Simulation summary

* GaAl5As6 (C222), lattice parameters set to GaAl5P6 values: TASK calculated band gap E_g 2.2 eV
* ordered Sr0.5Ca0.5YAu2Zn2 (C2/m), (001) biaxial strain, ε = -2.4%: hybrid DFT (HSE06) calculated band gap E_g 0.0 eV
* HgBeZn2S2Se2 (P2): hybrid DFT (HSE06) highest Γ-point phonon frequency of the simulation cell 467.7 cm⁻¹, alloy formation enthalpy from the Cmm2 parent compounds HgZn3S2Se2 and HgBe3S2Se2 1.358 meV atom⁻¹
* YScInGaN4 (Pm): DFT (r2SCAN) electron effective mass 0.26 m_e
* PtNi (R-3m): DFT (PBEsol) net spin moment 0.5 Bohr magnetons per atom [measured: Ni0.5Pt0.5 (alloy, Fm-3m): saturation moment per atom = 0.22 μB (average moment per atom)]
* ordered CaLaAl0.5Ga1.5Si2 (Cm): PET-OMAD-S (machine-learned potential) ΔH_f -0.6 eV/atom
* CuInTe2 (R3m): DFT-LDA (remark: doubtful: it includes the strain energy of another functional's geometry) ΔH_f -0.2 eV/atom [measured: CuInTe2 (I-42d): formation enthalpy = -107.1 kJ/mol]
* Sn3MgSSe3 (R3m): PET-OMat-S (machine-learned potential) volume per atom 26 Å^3/atom
* Mg3Zn3Se5Te (P3m1): PBEsol0+SOC calculated direct band gap 2.052 eV
* Mg2C3 (C2/m): HISS lowest optical phonon frequency at Γ (imaginary shown as negative) 239.2 cm⁻¹
* SnPbSeTe (P6_3mc): hybrid DFT (HSE06) calculated direct band gap 1.199 eV
* BeCd5Te6 (R3): DFT (r2SCAN) electron effective mass 0.12 m_e
* NaLiZnSnSe4 (Pc), on the lattice of NaLiZnGeSe4: DFT (PBEsol) lowest optical phonon frequency at Γ (imaginary shown as negative) 29.90 cm⁻¹, ⟨ε_∞⟩ 5.934, directionally averaged long-wavelength refractive index 2.436
* beta-cristobalite SiO2 (I-42d), +1.6% (001) biaxial strain, out-of-plane dimension fixed: DFT (r2SCAN) calculated direct band gap 6.402 eV [measured: unstrained SiO2 (P42/mnm): optical gap = 8.75 eV (single crystal, 290 K, optical absorption threshold)]
* AuCuCoSn (P3m1), under an applied pressure of 10 GPa: hybrid DFT (HSE06) calculated band gap E_g 0.0 eV
* B2Sc3N5 (R3m): DFT (PBEsol) (remark: without LO-TO splitting) top zone-centre optical mode 1109 cm⁻¹